When tetragonal perovskite BaTiO3 (+1% (001) biaxial strain) is calculated with DFT (PBEsol), the ε⊥ (normal to the (001) plane) is -1.222 %.

We ran r2SCAN meta-GGA on PtSn4 (Ccce) (-3.6% (001) biaxial strain) and found that its length of lattice vector a is 6.236 angstrom, its unit cell dimension b is 11.11 angstrom, its c is 6.591 angstrom, its ρ_calc is 9.741 g/cm^3, its average nearest-neighbour interatomic distance is 2.767 angstrom and its min. Sn–1NN distance is 2.767 angstrom. When PtSn4 (orthorhombic PtSn4, Ccce) is measured, a = 6.418, b = 11.366, c = 6.384 Å (Ccce setting, diffraction refinement, on the paper's own axes).

We ran DFT (PBEsol) on ordered Sn0.5Ge0.5S0.5Te0.5 (R3m) and found that its cell volume per atom is 25 A^3/atom.

We ran DFT (PBE) on MgY2Te4 (P-6m2) and found that its B0 is 33 GPa.

When Sb2AlFeO6 (Pmm2) is calculated with DFT (PBEsol) (remark: not the ground state; doubtful: the gap is so narrow that the bands may be inverted), the harmonic average of the effective mass of holes over crystal directions is 0.376 m₀.

When RuAg (P-6m2) is calculated with r2SCAN meta-GGA (remark: doubtful), the largest atomic spin magnetic moment is 1.407 Bohr magnetons.

We ran DFT (PBEsol) on anti-Ruddlesden-Popper Sr4Sb2O (I4/mmm) and found that its calculated bandgap energy is 0.9 eV.

When a 2D form of NbWZrS6 is calculated with DFT (PBE), the density of states within about 0.2 eV of the Fermi energy is 0.473 states/eV per atom.